Benchmark for NaAlGe (P4/nmm)

### Volume
| source | value | notes |
|---|---|---|
| DFT-PBEsol | 21.07 Å³/atom | calculated |
| DFT-PBE | 21.8 Å³/atom | calculated |
| SCAN | 20.88 Å³/atom | calculated |
| DFT-r2SCAN | 21.06 Å³/atom | calculated |
| SevenNet-l3i5 (machine-learned potential) | 21.6 Å³/atom | calculated |
| DFT (LDA) | 20.2 Å³/atom | calculated |
| DFT-HSE06 | 21.3 Å³/atom | calculated |
| rev-vdW-DF2 | 21.31 Å³/atom | calculated |
| revPBE | 22.36 Å³/atom | calculated |
| BLYP | 22.7 Å³/atom | calculated |
| LAK | 21.16 Å³/atom | calculated |
| r²SCANh | 21.07 Å³/atom | calculated |
| PET-OMAD-S (machine-learned potential) | 21.06 Å³/atom | calculated |
| PBE0 | 21.23 Å³/atom | calculated |
| measured | 21.46 Å³/atom | diffraction |